Calculated properties

formula	symmetry	measured	functional	largest on-site spin moment [μ_B]
cubic spinel CuCr2O4	-	CuCr2O4 (Fddd): ordered moment = 2.61 μB (for Cr, 2 K, neutron powder diffraction)	r2SCAN	2.810
rhombohedral Ba2Ca2GdGe9	R3m	-	PBE+U	6.980